DFT results

cubic titanium sesquioxide (Ti₂O₃) [Ia-3, No. 206]; r²SCAN; bulk modulus: 203 GPa [lab value: Ti2O3 (R-3c): bulk modulus = 206 GPa (powder, synchrotron X-ray diffraction in a diamond anvil cell)]